At the HSE06 level, Th2COF2 [#115] shows a mean atomic volume of 16.2 Å3/atom. According to r²SCAN+rVV10, HfSb2O6 [P3] has a mean atomic volume of 13.4 Å3/atom. At the r2SCAN level, Zn3Ni3Li4 [#123] shows a mean atomic volume of 13.3 Å3/atom. According to rev-vdW-DF2, Ga3InSeS3 [#156] has a mean atomic volume of 23.9 Å3/atom. At the r2SCAN level, Sn2AuPt [#164] shows a mean atomic volume of 21.5 Å3/atom. At the r²SCAN+rVV10 level, lead(II) orthovanadate [#15] shows a mean atomic volume of 14.9 Å3/atom. Measurements on Pb3V2O8 (R-3m) find a volume of 16.27 Å³/atom (diffraction). At the r2SCAN level, Ti2Ni-type RhHf2 shows a mean atomic volume of 19.4 Å3/atom. According to r2SCAN, Ti3AlS6 [#12] has a mean atomic volume of 18.1 Å3/atom. According to rev-vdW-DF2, lithium zinc nitride [#129] has a mean atomic volume of 10.3 Å3/atom. When LiZnN (F-43m) is measured, the volume is 9.67 Å³/atom (diffraction). At the r2SCAN level, CaPt2B [P6222] shows a mean atomic volume of 16.3 Å3/atom. At the r2SCAN level, CaOHF [#62] shows a mean atomic volume of 12.7 Å3/atom. At the r2SCAN level, CuPdLiSb [#216] shows a mean atomic volume of 15.4 Å3/atom. According to r2SCAN, Lu2ZrF10 [Pmma] has a mean atomic volume of 18.1 Å3/atom. At the r2SCAN level, LaZrF7 [P21] shows a mean atomic volume of 17.4 Å3/atom. At the r²SCAN+rVV10 level, cubic perovskite barium metasilicate shows a mean atomic volume of 10.8 Å3/atom. According to r2SCAN, Ti3AlC [Pm-3m] has a mean atomic volume of 14.5 Å3/atom. According to r2SCAN, BiPbKF8 [#82] has a mean atomic volume of 16.0 Å3/atom. At the r²SCAN+rVV10 level, Nb3AsI6 [P-6] shows a mean atomic volume of 34.3 Å3/atom. At the r²SCAN+rVV10 level, Ra2SbTe2F3 [#39] shows a mean atomic volume of 28.4 Å3/atom. At the PBEsol level, NiSi3 [#160] shows a mean atomic volume of 14.8 Å3/atom. According to r2SCAN, B2 caesium bromide has a mean atomic volume of 40.4 Å3/atom. At the r²SCAN+rVV10 level, RbBaInI4 [Cc] shows a mean atomic volume of 41.6 Å3/atom. At the HSE06 level, TlCs2SbBr6 [#225] shows a mean atomic volume of 42.5 Å3/atom. According to r²SCAN+rVV10, BiRhBa4 [#166] has a mean atomic volume of 41.8 Å3/atom.